Relaxed structures from a DFT study of Co on La's site in La2O3 (P-3m1)

They can include metastable forms and reference structures, such as a clean host or a free molecule. Learned potentials proposed many of the starting structures, and made any amorphous part.

A periodic cell (CoLa23O36, charge -2, atomic moments summing to 2 μB), relaxed in r2SCAN:
60
Lattice="7.8705 0 -6.1266 -3.9353 6.8161 -6.1266 3.9353 6.8161 6.1266" pbc="T T T"
O 1.917 5.693 -8.336
O 5.954 5.714 -8.319
La 1.94 7.93 -7.65
La 3.947 4.532 -7.641
La 5.949 7.92 -7.625
O 3.954 9.102 -7.537
O 5.655 3.509 -6.288
O 3.926 6.554 -6.082
O -0.112 6.876 -6.111
O 6.143 10.33 -6.078
La 3.945 9.087 -4.787
La 1.975 5.665 -4.654
La 4.052 2.232 -4.603
La 5.906 5.56 -4.637
La -1.993 5.802 -4.599
La -0.089 9.145 -4.642
La 7.888 9.094 -4.648
La 6.006 12.552 -4.641
O 5.886 7.928 -4.099
O 1.964 7.984 -4.105
O 3.965 11.351 -4.102
O -0.029 4.543 -3.984
O 6.053 1.202 -3.916
O 7.866 4.311 -3.882
O 3.905 4.494 -3.935
O -2.142 8.072 -3.896
O 7.935 11.354 -3.938
Co 7.843 2.278 -3.607
O 1.93 5.726 -2.251
O 7.854 9.034 -2.251
O 3.937 9.094 -2.314
O 3.944 2.217 -2.189
O 0 2.27 -2.17
O 5.941 5.726 -2.205
O 9.781 5.699 -2.192
O 0.014 9.024 -2.207
O 2.019 12.509 -2.243
La 2.012 7.967 -1.585
La 5.876 7.984 -1.58
La 3.928 11.331 -1.584
La 1.945 1.139 -1.491
La 0.014 4.519 -1.493
La 3.919 4.546 -1.508
La 7.867 4.606 -1.483
La 9.851 7.973 -1.488
La -0.001 11.366 -1.51
O 0.039 13.364 -0.16
O 2.175 3.576 -0.146
O 3.972 6.895 -0.097
O 2.018 10.152 -0.105
O 5.819 10.22 -0.103
O 0.019 6.668 0.031
O 7.975 6.894 0.011
O 5.693 3.571 0.051
La 1.877 5.6 1.528
La 5.886 5.687 1.487
La 3.937 9.092 1.483
O 1.991 7.922 2.145
O 5.913 7.982 2.148
O 3.9 4.588 2.197

A periodic cell (CoLa23O36, charge -4), relaxed in r2SCAN:
60
Lattice="7.8705 0 -6.1266 -3.9353 6.8161 -6.1266 3.9353 6.8161 6.1266" pbc="T T T"
O 1.91 5.633 -8.333
O 5.951 5.72 -8.319
O 3.973 9.143 -8.178
La 5.913 7.969 -7.784
La 3.968 4.566 -7.649
La 1.98 7.923 -7.525
O 5.738 3.734 -6.329
O -0.062 6.59 -6.159
O 3.944 6.73 -6.112
O 6.036 10.147 -6.089
O 5.995 1.134 -5.081
La 3.984 9.072 -4.715
La -0.038 9.152 -4.673
La 1.914 5.649 -4.646
La 5.861 5.6 -4.649
La -1.947 5.703 -4.604
La 7.891 9.027 -4.62
La 6.022 12.481 -4.617
La 3.995 2.21 -4.522
O 1.959 7.963 -4.103
O 3.997 11.333 -4.073
O 3.85 4.465 -3.98
O -1.803 7.92 -4.019
O 5.912 7.929 -4.005
O 0.011 4.477 -3.88
O 7.869 4.796 -3.922
O 7.913 11.285 -3.934
Co 6.869 1.694 -3.536
O 1.953 5.72 -2.259
O 0.047 9.075 -2.253
O 3.923 9.059 -2.31
O 2.026 12.435 -2.281
O 5.798 5.703 -2.228
O 0.011 2.244 -2.059
O 3.854 2.173 -2.072
O 7.866 9.056 -2.137
O 9.833 5.722 -2.024
La 7.789 4.599 -1.602
La 1.975 7.944 -1.564
La 3.934 11.313 -1.557
La 3.889 4.501 -1.536
La 5.888 7.942 -1.518
La 0.017 11.34 -1.509
La 1.912 1.014 -1.422
La 0.015 4.52 -1.401
La 9.845 8.012 -1.324
O 2.146 3.714 -0.094
O 7.562 6.769 -0.074
O 0.1 6.866 -0.065
O 2.026 10.11 -0.051
O 0.303 13.23 -0.146
O 5.842 3.529 0.005
O 3.93 6.896 -0.022
O 5.777 10.191 -0.02
La 1.953 5.685 1.541
La 5.924 5.665 1.46
La 3.946 9.062 1.549
O 3.916 4.568 2.194
O 5.892 7.934 2.236
O 1.997 7.963 2.207

A periodic cell (CoLa47O72, charge -3, atomic moments summing to 1.2 μB), relaxed in r2SCAN:
120
Lattice="-11.8058 -6.8161 0 0 -13.6322 0 -7.8705 0 12.2532" pbc="T T T"
O -3.881 -13.617 0.014
O -7.878 -6.808 0
O -0.025 -6.789 0.007
La -9.789 -14.804 1.512
La -5.814 -14.726 1.504
La -11.805 -11.37 1.502
La -7.854 -11.328 1.493
La -3.839 -11.332 1.53
La -1.951 -7.985 1.509
La -9.884 -7.892 1.503
La -5.912 -7.922 1.5
La -7.882 -4.472 1.516
La -3.919 -4.544 1.497
La -1.91 -1.072 1.534
Co -10.743 -17.548 1.966
O -11.823 -15.952 2.094
O -9.907 -5.647 2.099
O -7.742 -15.822 2.157
O -9.814 -12.465 2.151
O -5.877 -12.453 2.152
O -11.791 -9.108 2.19
O -7.895 -9.058 2.153
O -3.948 -9.051 2.18
O -5.882 -5.666 2.163
O -1.961 -5.693 2.176
O -3.886 -2.271 2.174
O -2.062 -12.547 2.293
O -9.806 -14.677 3.95
O -7.853 -11.317 3.942
O -9.847 -7.891 3.945
O -5.926 -7.934 3.944
O -13.734 -14.785 3.951
O -5.849 -14.73 3.961
O -11.8 -11.378 3.953
O -3.968 -11.308 3.987
O -13.758 -7.99 4.001
O -7.795 -4.551 3.955
O -3.908 -4.548 3.957
La -11.724 -15.923 4.512
La -9.834 -5.582 4.518
La -13.864 -19.352 4.619
La -7.868 -15.897 4.58
La -13.748 -12.514 4.617
La -9.816 -12.454 4.612
La -5.909 -12.475 4.609
La -11.785 -9.091 4.643
La -3.938 -9.052 4.641
La -7.889 -9.038 4.606
La -5.876 -5.679 4.618
La -3.928 -2.283 4.625
O -11.889 -18.203 4.931
O -11.776 -13.594 6.143
O -7.842 -13.583 6.115
O -3.95 -13.617 6.108
O -13.766 -10.26 6.138
O -9.82 -10.199 6.107
O -7.84 -6.826 6.13
O -3.917 -6.822 6.1
O -5.872 -3.403 6.11
O -5.931 -10.176 6.17
O -9.598 -3.264 6.151
O -14.07 -16.885 6.27
O -11.828 -7.113 6.262
La -11.831 -4.554 7.497
La -13.793 -14.801 7.624
La -9.815 -14.765 7.614
La -15.735 -11.355 7.633
La -13.734 -7.965 7.635
La -9.872 -7.949 7.638
La -7.873 -4.509 7.601
La -5.878 -1.092 7.648
La -15.758 -18.116 7.667
La -11.802 -11.406 7.663
La -7.861 -11.34 7.679
La -5.96 -7.95 7.685
O -11.797 -15.941 8.215
O -13.772 -5.656 8.241
O -9.868 -5.645 8.212
O -13.79 -12.502 8.296
O -9.804 -12.479 8.324
O -5.92 -12.47 8.339
O -11.802 -9.156 8.344
O -15.741 -9.092 8.28
O -5.892 -5.672 8.286
O -7.82 -2.235 8.303
O -15.802 -15.85 8.384
O -7.893 -9.098 8.358
O -9.867 -14.771 10.033
O -7.881 -4.572 10.034
O -15.744 -18.171 10.11
O -13.735 -14.769 10.08
O -17.77 -14.743 10.132
O -15.744 -11.351 10.071
O -11.814 -11.425 10.081
O -17.667 -7.914 10.074
O -13.797 -7.914 10.063
O -9.839 -7.916 10.071
O -11.814 -4.544 10.056
O -7.862 -11.348 10.156
La -11.789 -15.925 10.706
La -17.723 -12.478 10.744
La -13.78 -12.498 10.741
La -15.74 -9.072 10.739
La -13.769 -5.66 10.726
La -9.852 -5.667 10.708
La -7.864 -2.257 10.732
La -17.73 -19.302 10.844
La -15.754 -15.875 10.778
La -9.814 -12.498 10.815
La -11.809 -9.108 10.751
La -7.915 -9.101 10.852
O -10.086 -10.099 12.101
O -7.889 -0.277 12.1
O -17.521 -16.918 12.237
O -15.701 -13.597 12.217
O -17.717 -10.238 12.218
O -13.818 -10.185 12.219
O -11.826 -6.784 12.249
O -9.834 -3.455 12.218
O -13.72 -3.39 12.243

A periodic cell (CoLa47O72, charge -3, atomic moments summing to 1.2 μB), relaxed in r2SCAN:
120
Lattice="-11.8058 -6.8161 0 0 -13.6322 0 -7.8705 0 12.2532" pbc="T T T"
O -3.882 -13.619 0.013
O -7.874 -6.796 0.003
O -0.025 -6.822 0.029
La -9.808 -14.808 1.521
La -5.823 -14.722 1.501
La -11.808 -11.37 1.502
La -7.86 -11.326 1.495
La -3.849 -11.324 1.533
La -1.949 -7.988 1.516
La -9.887 -7.896 1.506
La -5.918 -7.918 1.499
La -7.887 -4.471 1.516
La -3.918 -4.533 1.503
La -1.923 -1.067 1.535
Co -10.776 -17.563 2.033
O -11.833 -15.967 2.133
O -9.82 -12.467 2.148
O -9.909 -5.65 2.098
O -7.751 -15.821 2.157
O -5.882 -12.45 2.152
O -11.798 -9.105 2.191
O -7.898 -9.054 2.155
O -3.955 -9.045 2.183
O -5.886 -5.659 2.165
O -1.964 -5.689 2.175
O -3.897 -2.263 2.181
O -2.069 -12.54 2.293
O -11.803 -11.375 3.949
O -7.861 -11.316 3.939
O -9.852 -7.893 3.946
O -5.939 -7.928 3.942
O -13.744 -14.775 3.961
O -9.813 -14.677 3.958
O -5.858 -14.724 3.958
O -3.976 -11.305 3.988
O -13.759 -7.982 4.005
O -7.802 -4.549 3.955
O -3.916 -4.54 3.96
La -11.739 -15.907 4.548
La -9.838 -5.586 4.525
La -13.869 -19.341 4.62
La -7.871 -15.89 4.584
La -13.756 -12.503 4.616
La -9.822 -12.453 4.613
La -5.915 -12.467 4.615
La -11.791 -9.094 4.644
La -7.893 -9.043 4.611
La -3.951 -9.046 4.641
La -5.881 -5.674 4.62
La -3.934 -2.274 4.623
O -11.89 -18.197 4.927
O -11.781 -13.592 6.136
O -7.846 -13.575 6.127
O -3.962 -13.61 6.108
O -13.766 -10.25 6.14
O -9.825 -10.199 6.108
O -7.844 -6.826 6.139
O -3.932 -6.81 6.103
O -5.876 -3.401 6.107
O -5.942 -10.176 6.165
O -9.596 -3.262 6.162
O -14.07 -16.874 6.264
O -11.822 -7.108 6.262
La -11.832 -4.548 7.505
La -13.802 -14.789 7.63
La -9.817 -14.761 7.622
La -15.742 -11.35 7.631
La -13.734 -7.959 7.636
La -9.87 -7.944 7.639
La -7.873 -4.507 7.612
La -15.762 -18.113 7.664
La -11.806 -11.397 7.668
La -7.867 -11.336 7.676
La -5.96 -7.94 7.683
La -5.883 -1.087 7.653
O -11.803 -15.93 8.213
O -13.776 -5.653 8.236
O -9.868 -5.641 8.22
O -13.795 -12.492 8.297
O -9.809 -12.474 8.327
O -5.926 -12.463 8.343
O -15.743 -9.085 8.282
O -11.804 -9.15 8.348
O -5.894 -5.664 8.293
O -7.821 -2.233 8.314
O -15.804 -15.846 8.379
O -7.893 -9.096 8.359
O -9.87 -14.767 10.038
O -15.743 -18.165 10.102
O -13.733 -14.762 10.08
O -17.773 -14.735 10.125
O -11.816 -11.418 10.087
O -15.746 -11.344 10.072
O -17.668 -7.907 10.085
O -13.799 -7.908 10.063
O -9.842 -7.907 10.072
O -7.885 -4.574 10.053
O -11.821 -4.54 10.052
O -7.871 -11.347 10.155
La -11.79 -15.92 10.711
La -17.721 -12.478 10.749
La -13.781 -12.493 10.743
La -15.739 -9.065 10.743
La -13.777 -5.654 10.725
La -9.862 -5.66 10.714
La -7.864 -2.255 10.741
La -17.731 -19.284 10.843
La -15.758 -15.866 10.777
La -9.817 -12.498 10.82
La -11.811 -9.102 10.758
La -7.916 -9.096 10.847
O -10.086 -10.083 12.113
O -7.907 -0.274 12.112
O -17.515 -16.916 12.205
O -15.704 -13.588 12.212
O -17.715 -10.237 12.223
O -13.823 -10.18 12.219
O -11.834 -6.769 12.243
O -9.853 -3.453 12.224
O -13.717 -3.387 12.244

A periodic cell (CoLa23O36, charge -3, atomic moments summing to 1.1 μB), relaxed in r2SCAN with forces of up to 0.13 eV/Å left:
60
Lattice="7.8705 0 -6.1266 -3.9353 6.8161 -6.1266 3.9353 6.8161 6.1266" pbc="T T T"
O 1.945 5.657 -8.354
O 5.888 5.78 -8.306
La 1.916 7.912 -7.691
La 3.941 4.554 -7.635
La 5.933 8.013 -7.615
O 3.885 9.122 -7.413
O 5.644 3.539 -6.274
O 3.88 6.561 -6.055
O 0.082 6.749 -6.141
O 6.165 10.264 -6.056
La 3.961 9.11 -4.785
La 1.94 5.68 -4.654
La 5.977 12.53 -4.652
La 3.961 2.272 -4.582
La 5.836 5.626 -4.624
La -2.009 5.828 -4.614
La 7.879 9.107 -4.624
La 0.096 9.17 -4.62
O 3.951 11.363 -4.089
O -0.084 4.574 -3.954
O 2.03 7.984 -4.045
O 5.868 7.955 -4.042
O 5.787 1.091 -3.898
O 3.878 4.504 -3.889
O 7.94 11.382 -3.937
O 7.785 4.675 -3.844
O -2.099 8.018 -3.806
O 3.939 9.124 -2.259
O -0.05 2.302 -2.176
O 5.812 5.736 -2.162
O 1.893 5.753 -2.241
O 0.049 9.08 -2.222
O 7.839 9.061 -2.204
O 2.013 12.518 -2.208
O 3.897 2.287 -2.081
O 9.778 5.71 -2.108
La 3.934 11.359 -1.553
La 1.895 1.155 -1.451
La -0.062 4.578 -1.493
La 3.852 4.599 -1.488
La 7.793 4.624 -1.536
La 2.002 7.976 -1.537
La 5.868 7.994 -1.538
La -0.005 11.387 -1.505
La 9.839 8.005 -1.424
O 1.876 3.763 -0.171
O 3.9 6.924 -0.068
O -0.032 13.358 -0.131
O -0.005 6.853 -0.028
O 7.814 6.872 -0.046
O 2.006 10.171 -0.044
O 5.81 10.245 -0.039
O 5.659 3.615 0.104
Co 1.415 2.416 1.02
La 5.888 5.717 1.492
La 3.894 9.126 1.512
La 1.86 5.668 1.584
O 5.879 8.009 2.141
O 3.903 4.642 2.196
O 1.967 7.958 2.222

A periodic cell (CoLa23O36, charge -1, atomic moments summing to 2.9 μB), relaxed in r2SCAN with forces of up to 0.20 eV/Å left:
60
Lattice="7.8705 0 -6.1266 -3.9353 6.8161 -6.1266 3.9353 6.8161 6.1266" pbc="T T T"
O 5.942 5.731 -8.397
O 1.959 5.671 -8.306
O 3.975 9.096 -8.271
La 1.985 7.95 -7.761
La 3.963 4.522 -7.676
La 5.936 7.931 -7.637
O 5.71 3.57 -6.321
O 4.024 6.782 -6.171
O 5.958 10.156 -6.174
O -0.036 6.806 -6.115
La 5.915 5.574 -4.664
La -1.986 5.687 -4.674
La 1.946 5.654 -4.674
La 3.975 9.044 -4.675
La 0.023 9.08 -4.705
La 3.978 2.248 -4.642
La 7.908 9.039 -4.625
La 5.973 12.521 -4.643
O 7.893 4.332 -4.06
O -2.096 8.029 -4.134
O 5.857 1.09 -4.007
Co 8.439 2.555 -4.045
O -0.015 4.502 -3.995
O 3.912 4.523 -3.982
O 1.996 7.934 -4.04
O 5.934 7.894 -4.001
O 3.983 11.328 -4.027
O 7.904 11.311 -3.971
O 0.009 8.992 -2.272
O 0.006 2.244 -2.166
O 3.931 2.229 -2.192
O 5.964 5.633 -2.232
O 9.793 5.646 -2.228
O 1.942 5.673 -2.246
O 3.952 9.049 -2.244
O 7.887 9.023 -2.201
O 2.021 12.468 -2.222
La 1.989 7.92 -1.576
La 5.923 7.915 -1.554
La 3.953 11.313 -1.559
La 1.938 1.102 -1.475
La -0.003 4.495 -1.481
La 3.923 4.52 -1.546
La 7.884 4.552 -1.463
La 9.885 7.923 -1.462
La 0.002 11.317 -1.548
O -0.012 13.321 -0.191
O 2.154 3.517 -0.13
O 3.94 6.778 -0.057
O 1.973 10.163 -0.067
O 5.858 10.181 -0.056
O 5.925 3.407 -0.038
O 0.016 6.751 -0.012
O 7.858 6.78 -0.046
La 1.985 5.616 1.477
La 5.937 5.663 1.494
La 3.948 9.059 1.48
O 3.972 4.522 2.147
O 2.002 7.904 2.161
O 5.913 7.935 2.156

A periodic cell (CoLa23O36, charge -1, atomic moments summing to 2.9 μB), relaxed in r2SCAN with forces of up to 0.15 eV/Å left:
60
Lattice="7.8705 0 -6.1266 -3.9353 6.8161 -6.1266 3.9353 6.8161 6.1266" pbc="T T T"
O 1.916 5.685 -8.403
O 5.993 5.711 -8.32
La 3.957 4.538 -7.653
La 2.011 7.897 -7.649
La 5.951 7.923 -7.618
O 3.969 9.116 -7.517
O 5.686 3.496 -6.321
O 3.85 6.588 -6.134
O -3.853 6.773 -6.061
O -0.016 6.8 -6.118
O 6.161 10.346 -6.053
La 3.892 9.062 -4.772
La -0.036 9.148 -4.655
La 5.925 12.398 -4.673
La 4.036 2.237 -4.649
La -1.889 5.607 -4.6
La 5.925 5.591 -4.63
La 1.996 5.65 -4.63
La 7.873 9.075 -4.636
Co 7.928 1.249 -4.54
O 5.854 7.922 -4.087
O 3.924 11.305 -4.064
O 6.18 1.213 -4.04
O 3.939 4.478 -3.955
O -2.144 8.026 -3.986
O 1.959 7.954 -4.028
O 0.041 4.489 -3.918
O 7.913 4.639 -3.917
O 7.946 11.345 -3.939
O 4.048 2.18 -2.26
O 3.92 9.076 -2.254
O 0.04 2.247 -2.154
O 1.961 5.703 -2.191
O 5.929 5.701 -2.174
O 7.835 9.027 -2.225
O -0.012 9.076 -2.208
O 2.009 12.522 -2.206
O 9.894 5.737 -2.124
La 7.914 4.607 -1.584
La 1.974 7.94 -1.559
La 5.862 7.968 -1.574
La 3.939 11.328 -1.571
La 2.025 1.175 -1.496
La 3.943 4.504 -1.527
La 9.851 8.025 -1.482
La 0.042 11.37 -1.504
La 0.046 4.487 -1.445
O 2.234 3.447 -0.207
O 5.865 10.216 -0.071
O 0.03 6.832 -0.039
O 7.965 6.84 0.031
O 3.97 6.871 -0.011
O 2.016 10.255 -0.031
O 5.668 3.471 0.106
La 1.966 5.681 1.53
La 5.889 5.676 1.478
La 3.981 9.053 1.499
O 5.961 7.974 2.15
O 3.922 4.578 2.216
O 1.997 7.958 2.174

A periodic cell (CoLa23O36, charge +4, net moment 4 μB), relaxed in HSE06 with forces of up to 0.23 eV/Å left:
60
Lattice="7.8705 0 -6.1266 -3.9353 6.8161 -6.1266 3.9353 6.8161 6.1266" pbc="T T T"
O 3.895 6.795 -12.165
O 3.928 9.062 -8.713
O 1.844 5.843 -8.445
O 5.86 5.697 -8.346
La 3.847 4.611 -7.678
La 5.846 7.866 -7.557
La 1.95 7.948 -7.431
O 5.535 3.586 -6.222
O 3.884 6.954 -6.22
O 2.044 10.079 -6.167
O 7.715 6.738 -6.064
O 0.081 6.918 -6.063
O 5.718 10.21 -6.115
O 2.041 3.511 -6
O 7.213 0.831 -5.259
La 3.837 2.428 -4.71
La 5.747 12.356 -4.656
La -1.962 5.601 -4.564
La 5.924 5.626 -4.594
La 7.79 9.078 -4.61
La 1.922 5.62 -4.451
La 0.069 9.007 -4.506
La 3.89 9.051 -4.501
Co 8.658 2.655 -4.167
O 7.983 4.303 -4.004
O 7.806 11.381 -4.04
O -0.055 4.533 -3.861
O 5.839 7.898 -3.922
O -2.075 8.042 -3.942
O 3.823 11.334 -3.892
O 3.946 4.648 -3.842
O 1.962 7.875 -3.783
O 4.014 2.261 -2.247
O 7.766 9.122 -2.226
O -0.045 2.235 -2.103
O 6.028 5.656 -2.12
O 9.828 5.696 -2.134
O -0.034 9.02 -2.087
O 1.88 12.587 -2.072
O 3.916 9.091 -2.026
O 1.946 5.527 -1.918
La 2.009 1.207 -1.561
La 7.903 4.446 -1.494
La 4.074 4.557 -1.508
La 5.868 7.95 -1.515
La 9.685 8.041 -1.544
La -0.011 11.257 -1.538
La 3.871 11.395 -1.487
La -0.148 4.506 -1.399
La 1.958 7.873 -1.405
O 1.949 10.339 0.034
O 3.957 6.735 0.081
O 8.035 6.973 0.192
O 1.675 3.126 0.504
La 2.038 5.726 1.554
La 5.866 5.759 1.581
La 3.9 9.11 1.562
O 1.907 7.963 2.131
O 3.955 4.487 2.184
O 5.88 8.015 2.182

A periodic cell (CoLa23O36, charge +2), relaxed in HSE06 with forces of up to 0.12 eV/Å left:
60
Lattice="7.8705 0 -6.1266 -3.9353 6.8161 -6.1266 3.9353 6.8161 6.1266" pbc="T T T"
O 5.912 5.824 -8.472
O 1.905 5.819 -8.316
O 3.937 9.089 -8.234
La 3.937 4.575 -7.651
La 5.927 7.88 -7.456
La 1.894 7.969 -7.456
O 5.667 3.755 -6.26
O 7.684 13.253 -6.261
O 2.065 3.438 -6.115
O 7.763 6.647 -6.072
O 4.003 6.85 -6.12
O -0.091 6.993 -6.072
O 1.965 10.147 -6.12
O 5.841 10.265 -6.119
La 3.944 2.375 -4.716
La -2.06 5.635 -4.716
La 5.885 5.624 -4.617
La 1.927 5.662 -4.553
La -0.037 9.131 -4.616
La 7.906 9.061 -4.553
La 5.962 12.508 -4.614
La 3.937 9.088 -4.542
O 6.432 1.466 -4.062
O 7.894 3.918 -4.069
O -2.519 8.244 -4.068
O -0.068 4.541 -4.027
O 5.902 7.941 -3.956
O 1.963 7.956 -3.955
O 3.946 11.362 -3.955
O 3.909 4.58 -3.929
O 7.854 11.318 -3.929
Co 7.871 2.271 -3.829
O 4.057 2.194 -2.345
O 9.71 5.613 -2.346
O 0.001 2.272 -2.175
O 1.901 5.684 -2.167
O 6.056 5.665 -2.191
O -0.087 8.963 -2.191
O 7.904 9.029 -2.168
O 2.007 12.553 -2.167
O 3.937 9.088 -2.107
La 1.953 7.931 -1.551
La 5.933 7.949 -1.552
La 3.926 11.384 -1.55
La 2.022 1.231 -1.541
La -0.108 4.542 -1.542
La 3.963 4.527 -1.523
La 9.896 7.858 -1.542
La -0.025 11.344 -1.525
La 7.922 4.599 -1.328
O 2.39 3.439 -0.131
O 3.92 6.717 0.01
O 1.893 10.291 0.01
O 8.071 6.807 0.054
La 2.057 5.622 1.41
La 3.937 9.088 1.492
La 5.912 5.724 1.574
O 2.005 7.894 2.099
O 5.935 8.011 2.101
O 3.984 4.549 2.197

A periodic cell (CoLa23O36, charge +1, net moment 5 μB), relaxed in HSE06:
60
Lattice="7.8705 0 -6.1266 -3.9353 6.8161 -6.1266 3.9353 6.8161 6.1266" pbc="T T T"
O 5.92 5.802 -8.428
O 1.905 5.808 -8.32
O 3.937 9.087 -8.08
La 3.93 4.566 -7.646
La 5.926 7.889 -7.483
La 1.903 7.967 -7.484
O 5.66 3.699 -6.286
O 7.745 13.273 -6.282
O 2.026 3.439 -6.15
O 7.779 6.66 -6.081
O 3.987 6.779 -6.112
O -0.087 6.971 -6.083
O 1.912 10.198 -6.114
O 5.911 10.28 -6.115
La 3.983 2.33 -4.677
La -2.041 5.694 -4.676
La 5.902 5.596 -4.617
La 1.949 5.664 -4.572
La -0.067 9.132 -4.618
La 3.938 9.088 -4.577
La 7.895 9.076 -4.572
La 5.976 12.536 -4.617
O 6.331 1.406 -4.041
O 7.892 4.039 -4.039
O -0.054 4.544 -4.019
O 5.897 7.935 -3.978
O 1.961 7.966 -3.981
O -2.416 8.19 -4.045
O 3.954 11.361 -3.983
O 3.918 4.553 -3.93
O 7.873 11.339 -3.931
Co 7.871 2.273 -3.795
O 4.031 2.196 -2.301
O 9.728 5.632 -2.301
O 0.002 2.271 -2.186
O 1.914 5.691 -2.186
O 6.046 5.67 -2.19
O -0.078 8.97 -2.195
O 7.887 9.034 -2.186
O 3.936 9.088 -2.158
O 2.007 12.536 -2.186
La 1.959 7.937 -1.553
La 5.92 7.951 -1.552
La 3.929 11.375 -1.555
La 1.999 1.203 -1.529
La -0.074 4.533 -1.53
La 3.958 4.538 -1.521
La 9.885 7.892 -1.531
La -0.013 11.342 -1.518
La 7.918 4.593 -1.359
O 2.344 3.48 -0.154
O 3.938 6.748 -0.025
O 8.053 6.818 0.046
O 1.91 10.257 -0.027
La 1.994 5.61 1.45
La 3.935 9.086 1.481
La 5.903 5.707 1.555
O 1.995 7.903 2.108
O 5.932 7.999 2.11
O 3.955 4.557 2.197

A periodic cell (CoLa23O36, net moment 4 μB), relaxed in HSE06:
60
Lattice="7.8705 0 -6.1266 -3.9353 6.8161 -6.1266 3.9353 6.8161 6.1266" pbc="T T T"
O 5.922 5.762 -8.382
O 1.904 5.779 -8.32
O 3.92 9.082 -8.054
La 3.931 4.553 -7.644
La 5.897 7.915 -7.559
La 1.924 7.965 -7.519
O 5.658 3.634 -6.27
O 1.991 3.433 -6.165
O 7.83 6.639 -6.065
O 3.941 6.755 -6.117
O -0.107 6.943 -6.08
O 5.932 10.278 -6.113
La 3.999 2.304 -4.653
La 5.93 5.582 -4.618
La 1.96 5.67 -4.584
La -2.036 5.76 -4.635
La -0.108 9.115 -4.6
La 3.933 9.087 -4.612
La 7.889 9.077 -4.593
La 5.968 12.541 -4.621
O 6.275 1.35 -4.002
O 7.911 4.136 -3.986
O -0.048 4.555 -4.007
O 5.895 7.929 -4.005
O 1.95 7.97 -3.997
O -2.301 8.146 -3.971
O 3.952 11.361 -3.997
Co 7.828 2.265 -3.878
O 3.925 4.544 -3.932
O 7.88 11.344 -3.939
O 4.008 2.203 -2.275
O 9.759 5.659 -2.257
O 0.001 2.275 -2.175
O 1.926 5.697 -2.199
O 6.028 5.686 -2.194
O -0.049 8.988 -2.168
O 7.88 9.038 -2.206
O 3.94 9.09 -2.198
O 2.006 12.531 -2.201
La 1.975 7.945 -1.551
La 5.908 7.955 -1.56
La 3.922 11.365 -1.554
La 1.987 1.189 -1.524
La -0.045 4.535 -1.525
La 3.954 4.538 -1.513
La 9.874 7.916 -1.521
La 0 11.355 -1.511
La 7.907 4.558 -1.427
O 2.298 3.494 -0.156
O 3.971 6.792 -0.056
O 1.948 10.212 -0.058
O -0.075 13.307 -0.141
O 5.844 3.427 0.002
O 8.043 6.869 0.066
La 1.948 5.591 1.487
La 5.898 5.698 1.536
La 3.933 9.095 1.493
O 1.991 7.908 2.117
O 5.924 7.995 2.122
O 3.945 4.556 2.197

A periodic cell (CoLa23O36, charge -1, net moment 3 μB), relaxed in HSE06 with forces of up to 0.14 eV/Å left:
60
Lattice="7.8705 0 -6.1266 -3.9353 6.8161 -6.1266 3.9353 6.8161 6.1266" pbc="T T T"
O 1.904 5.736 -8.319
O 5.942 5.741 -8.345
O 3.938 9.086 -7.824
La 3.939 4.543 -7.638
La 1.929 7.944 -7.589
La 5.931 7.918 -7.589
O 5.649 3.563 -6.28
O 3.931 6.64 -6.091
O 7.856 6.653 -6.081
O -0.13 6.908 -6.082
O 6.055 10.307 -6.089
La 3.937 9.089 -4.695
La 4.046 2.25 -4.609
La 5.914 5.576 -4.619
La 1.973 5.664 -4.612
La -2.002 5.784 -4.609
La -0.095 9.13 -4.619
La 7.884 9.098 -4.613
La 5.989 12.556 -4.62
O 5.888 7.934 -4.057
O 1.96 7.975 -4.056
O 3.959 11.357 -4.055
O -0.034 4.545 -3.992
O 6.164 1.282 -3.923
O 7.869 4.245 -3.923
O 3.92 4.507 -3.931
O -2.221 8.102 -3.924
O 7.912 11.363 -3.932
Co 7.872 2.269 -3.817
O 3.936 9.089 -2.276
O 3.971 2.208 -2.217
O 0 2.272 -2.171
O 1.934 5.713 -2.226
O 5.985 5.709 -2.193
O 9.766 5.681 -2.218
O -0.014 9.004 -2.191
O 7.862 9.042 -2.228
O 2.013 12.511 -2.226
La 1.997 7.956 -1.576
La 5.888 7.975 -1.576
La 3.925 11.336 -1.576
La 1.96 1.153 -1.513
La -0.007 4.528 -1.514
La 3.936 4.541 -1.511
La 7.885 4.581 -1.463
La 9.857 7.952 -1.513
La -0.001 11.363 -1.511
O 2.231 3.546 -0.157
O -0.011 13.332 -0.153
O 3.979 6.862 -0.09
O 1.988 10.171 -0.089
O 5.851 10.235 -0.089
O 5.759 3.502 0.033
O 8.019 6.887 0.046
La 1.893 5.594 1.519
La 5.888 5.686 1.515
La 3.937 9.087 1.493
O 1.986 7.918 2.132
O 5.924 7.983 2.136
O 3.913 4.575 2.193
